Calculated properties

Formula, Space group, Case, experimental value, Method, Result
tetragonal BaAc2O4, I-42d, -, -, hybrid DFT (HSE06), calculated least direct gap 5.05 eV; density 8.89 g/cm³
hexagonal Gd2O2S, P-3m1, -, "volume 17.15 Å³/atom (293 K, diffraction)", DFT (r2SCAN), volume 17.2 Å³/atom
hexagonal Hf2ZnB2, P-6m2, -, -, DFT-PBE, density 10.56 g/cm³; energy above competing phases 75 meV/atom; cohesive energy 5.89 eV/atom; states at Fermi level 0.54 per eV per atom
tetragonal Zr8Fe3Sb, P422, -, -, DFT-PBE, energy of formation -0.23 eV/atom
tetragonal YSc2Fe6, I41/amd, -, -, DFT (r2SCAN), density 6.21 g/cm³; energy above competing phases 31 meV/atom; cohesive energy 4.55 eV/atom; states at Fermi level 0.91 per eV per atom
Rb3GdI6, R3, -, -, DFT-PBE, energy of formation -1.50 eV/atom
rhombohedral EuSiF6, R-3m, "gap: HSE06, wavelength: 589, thickness: 500", -, "r²SCAN with independent particles and HSE06's gap, where absorption reaches 1 per μm", photon energy at which absorption reaches 1 per μm 5.66 eV
orthorhombic CaMnCl4, Fdd2, -, -, r²SCAN+U, largest altermagnetic splitting 0.35 eV; mean altermagnetic splitting 0.046 eV; lead of the best altermagnetic order over the best other 2.5 meV per magnetic atom
monoclinic Cu3InSnSe5, Cm, -, -, hybrid DFT (HSE06), calculated band gap 0.00 eV
lanarkite-type Pb2MoO5, -, -, -, r²SCAN+rVV10, shear modulus 19 GPa; Young's modulus 49 GPa
Au7P10I, P-62m, -, -, hybrid DFT (HSE06), calculated least direct gap 1.19 eV
triclinic K2NiIO6, P1, -, -, r²SCAN+U, energy of formation -1.10 eV/atom
hexagonal Mg2NiSi, P63/mmc, -, -, DFT-PBE, volume 17.4 Å³/atom
orthorhombic Cu2ZnSiSe4, Pmn21, -, "smallest direct gap 2.35 eV (wurtz-stannite, 300 K)", hybrid DFT (HSE06), calculated least direct gap 1.68 eV
orthorhombic Li7Rh5Ir2B4, Cmmm, -, -, DFT (r2SCAN), net moment 0.00 μB/atom
rhombohedral CoPd3Cl8, R-3m, -, -, r²SCAN+U, net moment 0.00 μB/atom
tetragonal BaLuF5, P4/mmm, -, -, DFT (r2SCAN), energy of formation -4.30 eV/atom
LiSrAs, P-6m2, -, "LiSrAs (Pnma): volume 23.13 Å³/atom (295 K, diffraction)", HSEsol, volume 23.4 Å³/atom
NaPt2Zn3, P6/mmm, -, -, DFT (r2SCAN), shear modulus 42 GPa; Young's modulus 110 GPa
tetragonal Ba2Mn3Sb2O2, I4/mmm, -, "ordered moment 3.617 μB (tetragonal layered 2322-type, single crystal, for Mn, 6 K, single-crystal neutron diffraction)", r²SCAN+rVV10, largest atomic moment 4.07 μB; magnetisation 0.00 T; size of the spin polarisation at Fermi level 0.0 %; lead of parallel spins over the best other order -242 meV per magnetic atom
rhombohedral RbIrO2, R-3m, -, -, DFT (r2SCAN), energy of formation -1.06 eV/atom
Ba2NiSb2, Ibam, -, -, r²SCAN+rVV10, energy of formation -0.87 eV/atom
cubic BaB6, Pm-3m, -, -, DFT-PBE, bulk modulus 146 GPa
trigonal Li5SCl3, P3m1, -, -, r²SCAN+rVV10, density 1.71 g/cm³; energy above competing phases 38 meV/atom; cohesive energy 3.56 eV/atom